Simulation summary

With r2SCAN meta-GGA, we obtain for KLiS₂O₇ (C2) a volume of 13 Å³ per atom. With r2SCAN meta-GGA, we obtain for ScFe6Al6 (Immm) a volume of 14 Å³ per atom. Calculations on shandite Rh₃Tl₂S₂ with r2SCAN meta-GGA yield a volume of 19 Å³ per atom. With DFT (PBEsol), we obtain for LaCuSi (P63/mmc) a volume of 21 Å³ per atom. In the lab, LaCuSi (P63/mmc) shows a volume of 21.41 Å³/atom (diffraction).